* orthorhombic O12Ru2Sr7 (#55): r2SCAN meta-GGA V/N 14.9 Å³/atom
* monoclinic MnO4Sr (#14): r2SCAN+U V/N 14.2 Å³/atom
* orthorhombic Mg2Ni3Pt (#63): r2SCAN meta-GGA V/N 13.9 Å³/atom
* hexagonal F3KZn (#194): r2SCAN meta-GGA V/N 13.7 Å³/atom [expt.: F3KZn (Pm-3m): volume 13.29 Å³/atom (diffraction)]
* rhombohedral I3InSn (#148): HSE06+D3 V/N 42.1 Å³/atom
* trigonal AlGaS3 (#159): r2SCAN+rVV10 V/N 20.2 Å³/atom
* rhombohedral Au5C4Ta6 (#166): r2SCAN meta-GGA V/N 14.4 Å³/atom
* Co3BeAl2 (P4/mmm): r2SCAN meta-GGA V/N 10.4 Å³/atom